Computed values

(110)-oriented AuFeSb4 surface in No. 10, 9.4 Å thick film by DFT (PBEsol) → theoretical Eg 0.00 eV
Mo3V in No. 225 by DFT (PBEsol) → theoretical Eg 0.00 eV
Mo5Ti2Ta in No. 69 by hybrid DFT (HSE06) → theoretical Eg 0.00 eV
In3Hf2Mg in No. 123 by DFT (r2SCAN) → theoretical Eg 0.00 eV
(11-20)-oriented AcCsS2 surface in No. 166, 8.9 Å thick film by r2SCAN+rVV10 → theoretical Eg 2.82 eV
(11-20)-oriented IrKS2 surface in No. 164, 7.3 Å thick film by HSE12+SOC → theoretical Eg 1.76 eV
(10-10)-oriented CuScGe surface in No. 189, 11.1 Å thick film by hybrid DFT (HSE06) → theoretical Eg 0.00 eV
FrCdI3 in C2/m, (001) surface, 6.1 Å film by HSE03 → theoretical Eg 4.20 eV
Pt2Nb in No. 139 by rVV10 → theoretical Eg 0.00 eV
Ba2YTaO6 in I4/m by DFT (PBEsol) → theoretical Eg 3.56 eV; vs expt.: Ba2YTaO6 (Fm-3m): band gap = 4.6 eV (powder, diffuse reflectance)
Nb2Ta2Hf in No. 166 by r2SCAN+SOC → theoretical Eg 0.00 eV
(100)-oriented PtCo2Ir surface in No. 129, 3.7 Å thick film by PBEsol+DMFT → theoretical Eg 0.00 eV
CdNa2Br2Cl2 in No. 65 by hybrid DFT (HSE06) → theoretical Eg 4.22 eV
(010)-oriented CoAuNa2O4 surface in No. 38, 5.4 Å thick film by hybrid DFT (HSE06) (remark: not the ground state) → theoretical Eg 2.29 eV
TiHf2S4Se2 in No. 8 by HSE06+D3 → theoretical Eg 0.99 eV
(100)-oriented SnFe2U2 surface in No. 127, 7.2 Å thick film by DFT (LDA) → theoretical Eg 0.00 eV
(110)-oriented PbZrO4 surface in No. 109, 12.3 Å thick film by hybrid DFT (HSE06) → theoretical Eg 2.58 eV
(10-10)-oriented Pd2PtTe6 surface in No. 148, 8.1 Å thick film by hybrid DFT (HSE06) → theoretical Eg 0.00 eV
Ba2SnPbRh2Ge4 in Amm2 by hybrid DFT (HSE06) → theoretical Eg 0.00 eV
(110)-oriented Sn3InAg surface in No. 12, 12.7 Å thick film by DFT (r2SCAN) → theoretical Eg 0.00 eV
(110)-oriented AlRhRuSi surface in No. 216, 6.2 Å thick film by hybrid DFT (HSE06) → theoretical Eg 0.00 eV
Sn2Cu2Sm in No. 129 by DFT (PBEsol) → theoretical Eg 0.00 eV
PbInClI2 in No. 63 by GW (G0W0@r2SCAN) → theoretical Eg 3.05 eV
(10-11)-oriented Ni8Ta5 surface in No. 166, 4.1 Å thick film by hybrid DFT (HSE06) → theoretical Eg 0.00 eV